ScInN₂, (010) surface slab, slab thickness of about 9 Å; LAK; electron affinity: 2.38 eV
YNi₃Rh₂ (space group P6/mmm); DFT (PBE) (remark: doubtful); formation energy: -0.31 eV per atom
thallium arsenic selenide (Tl₃AsSe₃) (space group R3m), (112̄0) face, d_slab = 9.7 Å; HSE06@PBE; ionization potential: 4.99 eV
zinc silicon nitride (ZnSiN₂) (space group R3m), neutral Zn antisite on the Si site, -1.2% biaxial epitaxial strain on (0001) (ordered-phase indexing), 28-atom simulation cell, elemental phases as reference; DFT (PBE) (remark: doubtful: it includes the strain energy of another functional's geometry); formation energy: 1.77 eV
SnBiSbTe₄ (space group R3m), Pb-for-Bi substitution, 1 out of 4; rev-vdW-DF2; lattice constant a: 4.387 Å; lattice constant c: 41.73 Å; mean distance from the doped site to its 6 nearest neighbours: 3.219 Å; change in volume per atom: -0.677 %
TaTi2C2Si (space group P3m1); PBEsol+SOC; density of states within about 0.4 eV of the Fermi level: 0.327 states/eV per atom
TaC, (001) film, about 9 Å thick; DFT (r2SCAN); work function: 3.42 eV
K2NiF4-type distrontium titanate(001) slab, d_slab = 6.3 Å; DFT (PBEsol); electron affinity: 2.13 eV
MgZnI4 (space group P2/m); PET-OMAD-S+D3(BJ) (machine-learned potential); shear modulus (Hill average): 16.82 GPa; Young's modulus (Hill average): 41.78 GPa; Poisson's ratio (Hill average): 0.242
CdSb-type zinc monoantimonide; PET-OMat-S (machine-learned potential); formation energy: -0.02 eV per atom [lab value: formation enthalpy -4.552 kcal/mol (298 K)]
SnSiO₄ (space group I4₁md); DFT (PBEsol); mean electron effective mass: 0.28 electron masses
eta-AuSn₄(001) slab (space group Ccce), d_slab = 13.1 Å; DFT (PBE) (remark: doubtful); density of states within about 0.2 eV of the Fermi level: 0.521 states/eV per atom
Li4GeS3O (space group Cmc21); HSE06@PBE; computed band gap: 2.86 eV
AlGaAs₂(100) slab (space group P4̄m2), d_slab = 10.2 Å; HSE06@PBE; ionization potential: 5.50 eV
lithium hexafluoroferrate(III) (Li₃FeF₆) (space group P3̄1m), O-for-F substitution, 5.56% O doping; SCAN; net spin moment of the cell: 14 μB; largest spin moment on one atom: 4.244 μB
scacchite (manganese dichloride), two-dimensional (2D) nanosheet, 2L; DFT (LDA) (remark: not the ground state); ionization potential: 6.32 eV
half-Heusler YAuSn(110) slab, d_slab = 7.0 Å; DFT (r2SCAN); surface energy: 1.34 J/m²
Hf2ZrTaSi8 (space group C222); DFT (PBE); formation energy: -0.51 eV per atom
hcp Al (space group P63/mmc), (10-10) surface, 19.7 Å film; PW91 (remark: doubtful: it includes the strain energy of another functional's geometry); surface energy: 0.75 J/m² [lab value: Al (Fm-3m): mean surface energy 0.98 J/m²]
elemental silicon-XII, substitutional Ga atom (site 1 of 2), 1 out of 32; DFT (r2SCAN); substitution energy: 0.58 eV
Al₂PAs (space group Pmn2₁); DFT (PBEsol); formation energy: -0.50 eV per atom
boron nitride (BN) (space group P6̄m2); SevenNet-0 (machine-learned potential) (remark: doubtful: it includes the strain energy of another functional's geometry); formation energy: -1.33 eV per atom [lab value: BN (hexagonal, P63/mmc): formation enthalpy -254.4 kJ/mol (298 K)]
boron thiophosphate (BPS₄) (space group I4̄), (100) face, d_slab = 7.9 Å; PBE0@PBE; computed smallest direct gap: 3.858 eV [lab value: bulk BPS4 (alloy, Ibam): band gap 3.3 eV (UV-vis-NIR spectroscopy)]
CoCrS₂Br₂ (space group Pmm2), two-dimensional (2D) nanosheet, layer count 1; rev-vdW-DF2; net magnetic moment: 0.50 μB per atom